DFT results

Q: What does r2SCAN+rVV10 give for wurtzite LiBr (P63mc)?
A: The volume per atom is 24 Å³ per atom.
Experimentally, LiBr (Fm-3m) has a volume of 20.81 Å³/atom (diffraction).

Task: estimate the r2SCAN+rVV10 result for ScInS3 (P21/m).
Answer: volume per atom 22 Å³ per atom

Q: What does DFT-r2SCAN give for tetragonal Zr5MnSb2 (I4/mcm)?
A: The volume per atom is 22 Å³ per atom.

Task: estimate the DFT-r2SCAN result for orthorhombic SrLu2O4 (Pnma).
Answer: volume per atom 14 Å³ per atom

Q: What does r2SCAN+rVV10 give for In15CrSe16S8 (Cm)?
A: The volume per atom is 32 Å³ per atom.

Task: estimate the DFT-HSE06 result for tetragonal Y2O2Te (I4/mmm).
Answer: volume per atom 19 Å³ per atom

Task: estimate the HSE06+D3 result for monoclinic Bi3SbTe6 (P21/m).
Answer: volume per atom 33 Å³ per atom

Q: What does DFT-r2SCAN give for orthorhombic AgHgPO4 (Fdd2)?
A: The volume per atom is 14 Å³ per atom.